Computed values

[PBEsol] Co2Pd(001) slab (space group Immm, no. 71), slab thickness = 4.0 Å: work function = 4.3 eV
[HSE06] SiGe(11-20) slab (space group P-3m1, no. 164), hydrogen-terminated film, 4.0 Å thick: theoretical band gap = 3.4 eV; vs measured: Si0.5Ge0.5 (alloy, amorphous): optical gap 1.43 eV (film, hydrogenated a-Si,Ge:H, about 50 at.% Ge, magnetron sputtered, Tauc plot)
[r2SCAN] Mg2ZnO3 (space group P-3m1), Cu substituting for Mg (site 3 of 3), 1 in 16: substitution energy = 5.0 eV
[LDA] InTe(101) slab (space group I4/mcm, no. 140), slab thickness = 5.4 Å: electron affinity = 4.3 eV
[HSE03] ScGaAlN3(11-20) slab (space group P3m1, no. 156), slab thickness = 8.1 Å: electron affinity = 2.3 eV
[WC] TiN(001) slab, slab thickness = 6.3 Å: work function = 2.9 eV; vs measured: TiN (Fm-3m): work function 4.6 eV
[PW91] LiInTe2 (space group P4/mmm, no. 123) (remark: doubtful): density of states within about 0.4 eV of the Fermi level = 0.463 states/eV per atom
[PBEsol] SrLuCuS3 (space group Cmcm): lattice constant a = 3.843 Å, lattice constant b = 12.81 Å, lattice constant c = 9.877 Å; vs measured: a = 3.91, b = 12.942, c = 10.019 Å (polycrystal, powder X-ray diffraction, on the paper's own axes)
[PBE] TiTaAl4 (space group Amm2, no. 38): volume = 16 Å³ per atom
[BLYP] Ti3TaNbRu5 (space group Pm): density of states within about 0.4 eV of the Fermi level = 0.850 states/eV per atom, energy of mixing from Ti3Nb2Ru5 and Ti3Ta2Ru5 in the P2/m structure = 1.089 meV/atom
[PBE] TaTiCN (space group P4/mmm, no. 123), neutral C-on-N antisite defect, relative to the pure elements, supercell of 32 atoms: formation energy = 0.8 eV
[WC] HfTiO4 (space group C2/m), (100) surface, 18.1 Å film (remark: doubtful: it includes the strain energy of another functional's geometry): surface energy = 1.0 J/m²